Calculated properties

Task: estimate the optB86b-vdW, Reuss's bound, as under hydrostatic pressure result for Rb2CuCl4 (Cmce).
Answer: bulk modulus 17 GPa

Q: What does CAM-B3LYP give for In4(P2S6)3 (P21/c) (lattice parameters and atomic positions from r2SCAN+rVV10)?
A: The calculated smallest direct band-gap energy Eg,dir is 5.33 eV.

Task: estimate the DFT-HSE06 result for BaCuB2O5 (C2) (lattice parameters and atomic positions from r2SCAN+rVV10) (remark: on the structure from r²SCAN+rVV10, of the electrons alone, at long wavelengths).
Answer: index of refraction 1.72 and Δn 0.179

Q: What does BLYP give for α-FeP4 (P21/c)?
A: The lattice constant a is 4.726 Å, the b lattice parameter is 13.987 Å, the cell parameter along the c axis is 7.182 Å and the unit cell parameter beta is 101.61 °.

Q: What does vdW-DF-cx give for RbBO2 (R-3c)?
A: The calculated smallest direct band-gap energy Eg,dir is 4.23 eV.

As measured, CuCl (F-43m) has a zone-centre TO phonon of 181 cm⁻¹ (single crystal).
Q: What does r²SCAN0 give for zincblende CuCl?
A: The zone-center TO phonon frequency is 160 1/cm.

In experiments on FeCr2O4 (Fd-3m), a = 8.37 Å (H1_1 (spinel type), diffraction).
Task: estimate the DFT-PBE result for FeCr2O4 (Fd-3m).
Answer: lattice constant a 8.378 Å

Task: estimate the DFT-PBE result for Eu (Im-3m).
Answer: elastic constant C33 18.0 GPa, elastic constant C44 17.8 GPa and elastic constant C66 17.8 GPa

Q: What does r²SCAN0 give for Ba3ZnSb2O9 (P63/mmc) (remark: of the electrons alone, at long wavelengths)?
A: The index of refraction is 1.89 and the Δn is 0.0271.

Task: estimate the BLYP result for rhombohedral PrAlO3.
Answer: elastic constant C33 367 GPa, elastic constant C44 104 GPa and elastic constant C66 111 GPa

When Tl2Te3 (Cc) is measured, the volume is 32.91 Å³/atom (diffraction).
Task: estimate the HSE06+D3 result for Tl2Te3 (Cc).
Answer: average volume per atom 32.6 Å³ per atom

In experiments on Ag (Fm-3m), the bulk modulus is 101.2 GPa (single crystal, from literature single-crystal elastic constants).
Q: What does r²SCAN, Reuss's bound at 300 K give for fcc Ag?
A: The bulk modulus is 93 GPa.

Experiment gives GdB6 (Pm-3m) a C44 of 42 GPa (single crystal, 200 K, ultrasonic).
Q: What does BLYP give for GdB6 (Pm-3m)?
A: The elastic constant C33 is 440 GPa, the elastic constant C44 is 54.5 GPa and the elastic constant C66 is 54.5 GPa.

Experiment gives CsCuS6 (P-1) a band gap of 2.2 eV.
Task: estimate the B3LYP result for CsCuS6 (P-1) (on the r2SCAN+rVV10 structure) (remark: it relaxed far from the starting structure).
Answer: calculated band gap Eg 2.24 eV

Experimentally, TlAsS2 (P21/c) has a band gap of 2.25 eV (lorandite, single crystal, polarized optical spectroscopy).
Q: What does PBE0 give for lorándite TlAsS2?
A: The calculated band gap Eg is 3.18 eV.

As measured, KCN (cubic, Fm-3m) has a bulk modulus of 14.3 GPa (single crystal, 298 K, derived from single-crystal elastic constants).
Q: What does DFT-r2SCAN give for orthorhombic KCN (Pmmn)?
A: The bulk modulus is 18 GPa.